RuNiAl2 (P4/mmm) was studied in DFT-LDA (remark: without LO-TO splitting), where its top zone-centre optical mode equals 395 cm-1.
RbBr2F (P4/mmm) was studied in GGA-PBEsol (remark: without LO-TO splitting), where its top zone-centre optical mode equals 279 cm-1.
Within MACE-MPA-0 (machine-learned potential), Li2TaNbO6 (R-3) (remark: without LO-TO splitting) is found to have a top zone-centre optical mode of 883 cm-1.
Mo4S3Se3Te2 (Pm) was studied in PET-MAD-S 1.6+D3(BJ) (machine-learned potential) (remark: without LO-TO splitting), where its top zone-centre optical mode equals 408 cm-1.
Within GGA-PBEsol, CsKHCl (P4mm) (-1.2% uniaxial strain along [001]) (remark: without LO-TO splitting) is found to have a top zone-centre optical mode of 522 cm-1.
Within r²SCAN, KYS2 (R-3m) (remark: without LO-TO splitting) is found to have a top zone-centre optical mode of 274 cm-1.
Ti2N2S (Cmc21) was studied in SevenNet-l3i5+D3(BJ) (machine-learned potential) (remark: without LO-TO splitting), where its top zone-centre optical mode equals 730 cm-1.
Within GGA-PBE, Ti3VSi4 (Pmmm) (remark: without LO-TO splitting) is found to have a top zone-centre optical mode of 400 cm-1.
β-Si3N4 (started as P63/m) was studied in GGA-PBEsol (remark: without LO-TO splitting), where its top zone-centre optical mode equals 1040 cm-1. Experimentally, Si3N4 (P63/m) has a highest zone-centre phonon of 1047 cm⁻¹ (Raman).
Within r2SCAN+D3(BJ)-ATM, rock-salt MgSe (Fm-3m) (remark: without LO-TO splitting) is found to have a top zone-centre optical mode of 192 cm-1.
RuCuAl (F-43m) (-1.5% biaxial strain in the (111) plane) was studied in GGA-PBE (remark: without LO-TO splitting), where its top zone-centre optical mode equals 280 cm-1.
Within r2SCAN+D3(BJ), CdSnO2 (P4mm) (at 0.5 GPa) (remark: without LO-TO splitting) is found to have a top zone-centre optical mode of 502 cm-1.